## α-CdSO4 in Pmn21
PBEsol results
lattice constant a: 6.518 Å
lattice constant b: 4.737 Å
lattice constant c: 4.769 Å
measured: a = 6.558, b = 4.698, c = 4.719 Å (diffraction, on the paper's own axes)